Computed values

DFT (PBEsol) gives In₅P₄Sb (Cm, No. 8) (+3% uniaxial strain along [100]) a total energy per atom referenced to zero strain of 6.758 meV per atom and a σ (uniaxial, tension positive) of 2.691 GPa.

DFT (r2SCAN) predicts that TiZrO₄ (Pmc2₁, No. 26) has a cell volume per atom of 18.6 Å³/atom.

AM05 gives Sc3Ni2Zn (P4/mmm) a cell volume per atom of 16.2 Å³/atom.

DFT (PBEsol) predicts that CuCs₃F₆ (P1̄, No. 2) (at 2 GPa) has a cell volume per atom of 19.1 Å³/atom.

SCAN gives BeLiAs (P6₃/mmc, No. 194) a theoretical direct band gap of 2.268 eV.

SevenNet-0 (machine-learned potential) predicts that CaSWO₆ (P3, No. 143) has a C44 of 13.28 GPa, a Poisson's ratio (Voigt–Reuss–Hill average) of 0.399, an aggregate compressional wave velocity VP of 3.643 km/s, an aggregate shear-wave velocity VS of 1.494 km/s and a Debye temperature from elastic constants of 206.9 K.

hybrid DFT (HSE06) gives Y₂MgSiO₆ (R3̄, No. 148) a theoretical band gap Eg of 6.92 eV.

r2SCAN+rVV10 gives Co₂RuScC (P4/mmm, No. 123) a density of states within about 0.4 eV of the Fermi energy of 0.398 states/eV per atom, a DOS spin polarization near EF of -16.27 % and a maximum local spin moment of 0.988 μ_B.

RS-DDH gives Ta₂Sr₂O₇ (Cmcm, No. 63) (at 5 GPa) a theoretical band gap Eg of 5.13 eV. In experiments on Ta2Sr2O7 (Cmcm) at ambient pressure, the band gap is 4.6 eV.

DFT (PBEsol) gives SnPd₅As (P4/mmm, No. 123) a cell volume per atom of 15.9 Å³/atom.

r2SCAN+D3(BJ)-ATM+SOC gives K₂SCl₄IBr (I4, No. 79) a theoretical direct band gap of 1.881 eV.

r2SCAN+rVV10 predicts that PbSn₂GeSe₂Te₂ (Pm, No. 6) (-1.6% biaxial strain in the (001) plane) (remark: without LO-TO splitting) has a highest-frequency Γ mode without LO–TO splitting of 196 cm⁻¹.

DFT (PBEsol) predicts that BaSr2CaSe4 (Cmmm) (+1.5% biaxial strain in the (010) plane) has a cell volume per atom of 30.6 Å³/atom.

DFT (PBEsol) predicts that GaAlTa₈Ge₂ (P422, No. 89) has a cell volume per atom of 16.5 Å³/atom.

hybrid DFT (HSE06) gives Pb₂Cd₂SeS₃ (C2, No. 5) (on the lattice of Cd2Hg2SeS3) a theoretical direct band gap of 1.483 eV.

DFT (r2SCAN) predicts that NiRuCa₂Ge₂ (P4̄m2, No. 115) has a ρλ product along [001] of 20.18 10⁻¹⁶ Ω m².

PET-MAD-S 1.6 (machine-learned potential) gives Ti₂ScMgN (P4/mmm, No. 123) a bulk elastic modulus of 116 GPa.

DFT (r2SCAN) gives AgPdSc (Cmcm, No. 63) (+1.5% shear strain between [010] and [100]) a density of states within about 0.2 eV of the Fermi energy of 0.464 states/eV per atom, a total energy per atom referenced to zero strain of 0.690 meV per atom and a shear stress σs of 0.847 GPa.

TM gives SnMgF₆ (Fm3̄m, No. 225) a formation energy per atom of -2.98 eV per atom.

DFT (r2SCAN) predicts that InGa2AlSb4 (Pmm2) has a theoretical direct band gap of 0.545 eV.

hybrid DFT (HSE06) gives Mn₃HgS₂Te₂ (Cm, No. 8) a formation energy per atom of -0.78 eV per atom.

hybrid DFT (HSE06) gives ZnAgMg (I4mm, No. 107) (on the lattice of MgRhZn) (remark: doubtful: the k-mesh, or the interpolation on it, may be too coarse) a density of states within about 0.2 eV of the Fermi energy of 0.232 states/eV per atom and an avg. Fermi velocity vF of 11.06 10⁵ m/s.

DFT (PBEsol) predicts that KInS2 (R3m) has a CBM effective mass of 0.21 mₑ.

DFT-LDA predicts that Al₃Ni₂Rh (P4/mmm, No. 123) has a formation energy per atom of -0.83 eV per atom.